First-principles data

Bi2O9S3 in P2_1/c by HSE → calculated Eg 4.70 eV
intermetallic V5Mn4Os in P4/mmm by GGA-PBEsol → calculated Eg 0.00 eV
scandium niobate in C2/c by HSE → calculated Eg 4.92 eV; vs experiment: ScNbO4 (P2/c): optical gap = 4.8 eV (from a fit with excitons, not a Tauc plot, at room temperature, by diffuse reflectance, on a powder)
GeSc2Te4 in C2/m by HSE → calculated Eg 0.78 eV
Y2TiSnO7 (yttrium titanium tin oxide) in Imma by DD-r2SCANH with spin-orbit coupling → calculated Eg 5.44 eV
SrSn2O3 in Pcca by r²SCAN → calculated Eg 2.57 eV
H3S6Se2Ta4 in P-6m2 by r²SCAN → calculated Eg 0.19 eV
Na2Sn3I8 (sodium tin iodide) in C2/m by HSE → calculated Eg 2.78 eV
Li2InAlTe4 (lithium indium aluminum telluride) in I-4 by HSE06+D3 → calculated Eg 2.55 eV
Pr2Sn2O7 in Fd-3m by HSE (remark: 4f levels left out) → calculated Eg 4.39 eV
LaYTe3 (lanthanum yttrium telluride) in Cmcm by HSE → calculated Eg 0.61 eV
Ba15O48SnTi12Zr4 in Cm by HSEsol → calculated Eg 3.13 eV
tetragonal CsAuI3 perovskite in I4/mmm by HSE → calculated Eg 0.77 eV; vs experiment: band gap = 1.06 eV (powder, optical absorption edge)
Cu24FeS32Sn4W3 in I-42m by HSE → calculated Eg 0.00 eV
intermetallic Zr2Ni2Pd in P4/mbm by r²SCAN → calculated Eg 0.00 eV
P2O5 in Fdd2 by HSE → calculated Eg 7.63 eV; vs experiment: P2O5 (amorphous): optical gap = 8.6 eV (UV absorption edge)